First-principles data

PET-OMat-S (machine-learned potential) predicts that intermetallic PdIrAl₄ (P4/mmm, No. 123) has a second-order elastic constant C44 of 47.42 GPa.
HSE06 predicts that SrHfO3 (R3m) has a computed lowest direct band-gap energy E_dir of 5.671 eV. In the lab, SrHfO3 (Pnma) shows a band gap of 6.1 eV (film, spectroscopic ellipsometry).